Calculated properties

crystal  space group  case  theory  remark  result  measured
PtNi2Ag3O6  C2/m  -  DFT (r2SCAN)  -  density of states within about 0.4 eV of the Fermi energy 0.328 states/eV per atom; spin polarisation in the vicinity of the Fermi level 89.44 %; largest local spin magnetic moment μ_spin 1.373 μ_B  -
VMo2Se2Te4  P3m1  neutral Se-on-Te antisite (site 1 of 4), cell size N_atoms = 36  DFT (LDA)  doubtful: the moment doesn't fit the electron count, so bands are partly filled on this k-mesh  calculated E_gap (HOMO-LUMO) 0.000 eV  -
wurtzite-stannite copper zinc tin sulphide  -  -  WC  -  formation energy from the elements -0.52 eV atom⁻¹  Cu2ZnSnS4 (I-4): formation enthalpy -468 kJ/mol, or -0.606 eV per atom (at 298 K, by reaction calorimetry from simple sulphides)
Cu5Ag (110) surface  Amm2  4.4 Å thin film  hybrid DFT (HSE06)  -  work function Φ 4.10 eV  -
ordered Ta0.25Nb0.75Ru3  Im-3m  -  PET-MAD-S 1.6 (machine-learned potential)  -  formation energy from the elements -0.16 eV atom⁻¹  -
MoBaF6  -  (11-20)-cut slab, around 11 Å in thickness, indices relative to the ordered structure's axes, outermost F exchanged for H  hybrid DFT (HSE06)  -  ionization potential 6.45 eV  -
Al3In3P4Sb2  P1  neutral Sb self-interstitial, cell size N_atoms = 48  r²SCAN+D3(BJ)  -  calculated largest gap near EF 0.256 eV; calculated E_gap (HOMO-LUMO) 0.256 eV  -
zinc telluride (ZnTe)  P4_2/mnm  (100) surface plane, 14.8 Å thin film  DFT (PBEsol)  -  E_surf 0.20 J/m2  ZnTe (F-43m): surface energy 0.56 J/m² ((110) face, fracture energy, fracture experiments)
Ca4NAsTe  Cmcm  -  hybrid DFT (HSE06)  -  calculated largest gap near EF 1.526 eV; calculated E_gap (HOMO-LUMO) 1.526 eV  -
RuNiBaGe2  I-4m2  -  SevenNet-l3i5 (machine-learned potential)  doubtful: it relaxed to a cell whose proportions differ from the given one's by over 8%  Hill shear modulus 22.19 GPa; isotropic Young's modulus in the Voigt–Reuss–Hill (VRH) scheme 58.63 GPa; elastic stiffness constant C11 101.9 GPa; elastic stiffness constant C12 35.48 GPa; elastic stiffness constant C13 43.93 GPa; elastic stiffness constant C33 57.42 GPa  -
Sc4RuAg3  P4/mmm  -  hybrid DFT (HSE06)  -  density of states within about 0.4 eV of the Fermi energy 0.539 states/eV per atom  -
Mo3WNbTa  P2_1/m  -  DFT (PBEsol)  -  lowest zone-center optical phonon frequency (negative if imaginary) 93.99 cm⁻¹  -
Mo4CoGaS8  F-43m  -  DFT (PBEsol)  -  magnetization M 0.13 μB per atom  -
AlCuPt (110) surface  F-43m  10.2 Å thin film  DFT (PBEsol)  -  E_surf 1.36 J/m2  -
Cu2NiTi  P2_1/m  -  DFT (r2SCAN)  -  density of states within about 0.2 eV of the Fermi energy 0.601 states/eV per atom  -
TaNbV2N4  P-6m2  O substituting for N (next to 3 Ta and 3 V), 1 in 16  hybrid DFT (HSE06)  -  density of states within about 0.4 eV of the Fermi energy 0.122 states/eV per atom  -
Sn3Sc4Y2O2 (101) surface  I4/mmm  12.8 Å thin film  HISS  -  density of states within about 0.2 eV of the Fermi energy 0.352 states/eV per atom  -
AuNb (100) surface  Cmme  5.4 Å thin film  r²SCAN+D3(BJ)  -  density of states within about 0.2 eV of the Fermi energy 0.697 states/eV per atom  -
PtNb4Ta5 (101) surface  P4/mmm  9.6 Å thin film  hybrid DFT (HSE06)  -  calculated bandgap 0.00 eV  -
InAg2  I4_1/amd  -  DFT (PBEsol)  -  formation energy from the elements -0.04 eV atom⁻¹  -
SnCd2SiP4 (100) surface  I-4  8.6 Å thin film  HISS  -  calculated smallest valence-to-conduction band gap at the same k-point 1.764 eV  -
WMoCr  P3m1  neutral W vacancy (14-fold site), 36-atom cell  optB88-vdW  -  density of states within about 0.4 eV of the Fermi energy 0.739 states/eV per atom  -
Au3Mg4As (10-10) surface  R-3m  6.7 Å thin film  DFT (r2SCAN)  doubtful  density of states within about 0.2 eV of the Fermi energy 0.259 states/eV per atom  -
TiCu3Te3Se  R3m  -  hybrid DFT (HSE06)  -  density of states within about 0.4 eV of the Fermi energy 0.481 states/eV per atom  -